First-principles data

Ge2BiSb3Te8 (C222) | PBE | atomic volume 33 Å3/atom
rutile SnO2 (P42/mnm) | SCAN | atomic volume 12 Å3/atom; vs measured: volume = 11.92 Å³/atom (diffraction)
ordered W0.5Mo0.5Se1.5Te0.5 (P3m1) | rev-vdW-DF2 | unit cell dimension a 3.360 Å | c-axis length 26.64 Å | density 8.218 g cm⁻³ | average nearest-neighbor distance ⟨d_NN⟩ 2.578 Å
RbLaF4 (R-3m), +1.6% biaxial strain in the (0001) plane, other dimensions held | PBE0@PBE | calculated smallest valence-to-conduction band gap at the same k-point 9.670 eV
ReMoS4 (P-6m2) | vdW-DF | near-Fermi-level density of states (DOS, window half-width ≈ 0.2 eV) 0.631 states/eV per atom
ordered Ta0.5Nb0.5VO5 (Pm), sheared by +2.25% between the [010] and [100] axes | PW91 | calculated smallest valence-to-conduction band gap at the same k-point 1.792 eV
Zn6SeS2Te3 (P31m), +0.8% biaxial strain in the (0001) plane | PBEsol | calculated smallest valence-to-conduction band gap at the same k-point 0.334 eV
Cu2AgMn6O12 (P-3) | r2SCAN | net spin moment 1.0 μB/atom
Ga6Se5S (Cm) | HSE06@PBE | calculated E_g 1.8 eV
zirconium disulphide, ultrathin sheet | revPBE | calculated smallest valence-to-conduction band gap at the same k-point 1.715 eV
WTaSe2Te2 (P-6m2), under biaxial strain of +0.75% in the (0001) plane | PBE+D3(BJ) | calculated E_g 0.0 eV
Ti2HfBa3O9 (P4/mmm), +2% uniaxial deformation along [001] | MACE-MPA-0 (machine-learned potential) | atomic volume 14 Å3/atom